With optB86b-vdW, we obtain for Cl4Cs2Cu [Pnma] a G (polycrystalline average) of 5.47 GPa, an isotropic Young's modulus of 14.7 GPa, an orientation-averaged Poisson's ratio of 0.343, a single-crystal elastic constant C11 of 27.8 GPa, a single-crystal elastic constant C12 of 6.9 GPa and a single-crystal elastic constant C13 of 12.3 GPa.
With B3LYP, we obtain for GeHfO4 [I4_1/a] a G (polycrystalline average) of 101 GPa, an isotropic Young's modulus of 264 GPa, an orientation-averaged Poisson's ratio of 0.303, a single-crystal elastic constant C11 of 424 GPa, a single-crystal elastic constant C12 of 173 GPa and a single-crystal elastic constant C13 of 135 GPa.
With vdW-DF-cx, we obtain for xenotime-type LuO4P a G (polycrystalline average) of 72.2 GPa, an isotropic Young's modulus of 188 GPa, an orientation-averaged Poisson's ratio of 0.300, a single-crystal elastic constant C11 of 296 GPa, a single-crystal elastic constant C12 of 31.5 GPa and a single-crystal elastic constant C13 of 103 GPa. As measured, it has a shear modulus of 73.3 GPa (Hill average of elastic constants measured by Brillouin scattering), a Young's modulus of 192.1 GPa (Hill average of elastic constants measured by Brillouin scattering), a Poisson's ratio of 0.31 (Hill average of elastic constants measured by Brillouin scattering), a C11 of 320 GPa (Brillouin scattering), a C12 of 36 GPa (Brillouin scattering) and a C13 of 115 GPa (Brillouin scattering).
With r²SCAN+D4, we obtain for MgCu2-type Al2Ca a G (polycrystalline average) of 46.7 GPa, an isotropic Young's modulus of 112 GPa, an orientation-averaged Poisson's ratio of 0.199, a single-crystal elastic constant C11 of 126 GPa, a single-crystal elastic constant C12 of 30.2 GPa and a single-crystal elastic constant C13 of 30.2 GPa. Experiment gives Al2Ca (Fd-3m) a Young's modulus of 85.5 GPa (nanoindentation) and a C11 of 97 GPa.